Calculated properties

## Mg₂CdZn₃Te₆ (space group P3m1)
r2SCAN results
density: 6.145 g/cm³
mean distance to the nearest neighbour: 2.914 Å
lattice constant a: 4.138 Å
lattice constant c: 20.46 Å
mean distance from the Te site to its 6 nearest neighbours: 2.936 Å

## MgF₂ (space group Fd-3m)
PET-OMat-S (machine-learned potential) results
volume: 27.4 Å³ per atom
observed: MgF2 (P42/mnm): volume 10.88 Å³/atom (diffraction)

## VMo (space group P4/nmm)
PBEsol results
lowest optical phonon at the zone centre (negative if imaginary): 155.9 cm⁻¹
resistivity from phonons at 300 K (in the basal plane): 5.827 μΩ cm
resistivity from phonons at 300 K (along c): 6.343 μΩ cm
electron-phonon coupling constant λ: 0.303
electrons' mean free path at 300 K: 11.17 nm

## CaCu₂In (space group Fm-3m)
r2SCAN results
density of states within about 0.2 eV of the Fermi level: 0.439 states/eV per atom
mean Fermi velocity: 7.674 10⁵ m/s
Drude plasma energy (mean over directions): 6.445 eV
resistivity times mean free path, ρλ (mean over directions): 10.36 10⁻¹⁶ Ω m²

## Al₅SbAs₄ (space group Immm)
SevenNet-0 (machine-learned potential) results
bulk modulus: 71 GPa

## Hg₂STe (space group P-4m2), biaxial ε∥ = +1%, (001) plane
PBEsol results
lowest optical phonon at the zone centre (negative if imaginary): 20.14 cm⁻¹

## AgGaTe₂ (space group R3m)
vdW-DF-cx results
volume: 31.2 Å³ per atom
observed: AgGaTe2 (I-42d): volume 29.51 Å³/atom (diffraction)

## CoGe₂ (space group Pnnm)
PET-OMat-S (machine-learned potential) results
lowest optical phonon at the zone centre (negative if imaginary): 59.60 cm⁻¹

## AlInO2 (space group I4mm), -2% uniaxial strain along [110]
r2SCAN results
energy relative to the unstrained cell: 5.412 meV/atom
uniaxial stress, positive in tension: -5.833 GPa

## BaSe3 (space group Cmcm)
r2SCAN+D3(BJ)-ATM+SOC results
remark: doubtful: it includes the strain energy of another functional's geometry
energy relative to the P-421m structure: 80.34 meV/atom

## Zn₂CdHg₃O₆ (space group P1)
r2SCAN results
volume: 15.1 Å³ per atom

## Ga₇NP₃Sb₃ (space group R3m)
r2SCAN+SOC results
computed band gap: 0.00 eV